Calculated properties

1. monoclinic lithium zirconium oxide: r2SCAN computed energy band gap 4.44 eV; vs observed: smallest direct gap 5.5 eV (powder, UV-vis diffuse reflectance)
2. HfSnSiGeO8 [Cm, no. 8]: HSE06 computed energy band gap 3.93 eV